DFT results

rev-vdW-DF2 run on monoclinic ZrYN [P2₁/m], no spin finished: density = 5.91 g/cm3, D(E_F) = 0.557 per eV per atom
a learned potential, which relaxed it where DFT didn't run on cubic PdMnAs [F-43m] finished: relaxed volume (MLIP only) = 17.49 Å^3/atom, energy of formation from structural optimisation using only a machine-learning force field = -0.375 eV atom⁻¹, energy above hull after MLIP-only relaxation = 60 meV/atom
r²SCAN+rVV10 run on TlAuI2 [I-42m] finished: elastic shear modulus = 6 GPa, E = 15 GPa
r²SCAN+U+rVV10 run on monoclinic MnBr [P2₁/m] finished: theoretical direct gap E_g^dir = 2.08 eV
PBE+U run on monoclinic CoF₃ [C2/m] finished: net magnetic moment μ = 0.00 μB/atom
r2SCAN run on monoclinic ScNa₄O₂F₃ [C2/m] finished: density = 3.15 g/cm3, energy relative to the most stable decomposition products = 71 meV/atom, atomisation energy per atom = 4.61 eV atom⁻¹
PBE run on hexagonal BeHfSi [P6₃/mmc] finished: density = 8.43 g/cm3, energy relative to the most stable decomposition products = -85 meV/atom, atomisation energy per atom = 5.55 eV atom⁻¹, D(E_F) = 0.13 per eV per atom
r²SCAN+rVV10 run on orthorhombic Rb₃AsSe₄ [Pnma] finished: enthalpy of formation = -0.99 eV atom⁻¹
r2SCAN run on AgPb3 [Pm-3m] finished: atomic volume = 27.6 Å^3/atom
PBE run on cubic ZnRh₂V [Fm-3m] finished: enthalpy of formation = -0.41 eV atom⁻¹
r²SCAN+U run on orthorhombic FeSr₂O₄ [Cmce] finished: density = 5.29 g/cm3, energy relative to the most stable decomposition products = -24 meV/atom
r2SCAN run on hexagonal Ni₃Ti₂Si [P6₃/mmc] finished: enthalpy of formation = -0.64 eV atom⁻¹
r²SCAN+U run on orthorhombic NiLaSrO₄ [Cmmm] finished: enthalpy of formation = -2.67 eV atom⁻¹
r²SCAN+U run on trigonal GaCoLu₂O₆ [P31m] (remark: the magnetic order is undecided) finished: maximum atomic magnetic moment μ_max = 1.89 μ_B, volume magnetization μ_0M = 0.20 T, modulus of the electron spin polarization P(E_F) = 100 %, energy advantage of parallel spin alignment over the best alternative arrangement = 0.0 meV per magnetic atom
r²SCAN+U+rVV10 run on monoclinic FeAgOBr₂ [P2₁/m] finished: net magnetic moment μ = 0.00 μB/atom
r2SCAN run on CsCl-type CoSc finished: elastic shear modulus = 66 GPa, E = 163 GPa
r²SCAN+U run on monoclinic FeO [C2/c] finished: theoretical direct gap E_g^dir = 1.80 eV
r2SCAN run on orthorhombic ZrCeAs₄ [Pmn2₁] finished: enthalpy of formation = -1.04 eV atom⁻¹
HSE06 run on rhombohedral KCs₄F₅ [R-3m] finished: theoretical bandgap = 7.28 eV
HSE06 run on trigonal AsTeCl [P-3m1] finished: theoretical bandgap = 1.92 eV
r2SCAN run on cubic Hg₃S₂F₂ [I2₁3] finished: ε_∞ (r2SCAN) = 5.38
PBEsol run on Si2ON2 [Cmc21] finished: density = 2.78 g/cm3 [experiment: density 2.8 g/cm³ (theoretical (fully dense) density)]
r²SCANh run on tetragonal PbF₄ [I4/mmm] finished: atomic volume = 14.5 Å^3/atom [experiment: volume 14.48 Å³/atom (diffraction)]
r2SCAN run on cubic Ni₄MgPu [F-43m] finished: theoretical bandgap = 0.00 eV
HSE06 run on AgCuFe2Te4 [Pm] finished: theoretical direct gap E_g^dir = 1.03 eV
r2SCAN run on trigonal Al₂LaSi₂ [P-3m1] finished: atomic volume = 21.8 Å^3/atom
r²SCAN+U run on rhombohedral Al₃FeO₆ [R32] finished: density = 4.33 g/cm3
r2SCAN run on LiSc2Cl6 [C2/c] finished: theoretical bandgap = 0.60 eV
r2SCAN run on Cs2AuInBr6 [Fm-3m] finished: net magnetic moment μ = 0.00 μB/atom
r2SCAN run on NiPd2F6 [P42/mnm] finished: enthalpy of formation = -1.68 eV atom⁻¹
r²SCAN+rVV10 run on rhombohedral AgBiSe2 [R-3m] finished: elastic shear modulus = 22 GPa, E = 60 GPa
r²SCAN+rVV10 run on V2SeBr2 [P-3m1] finished: atomic volume = 22.6 Å^3/atom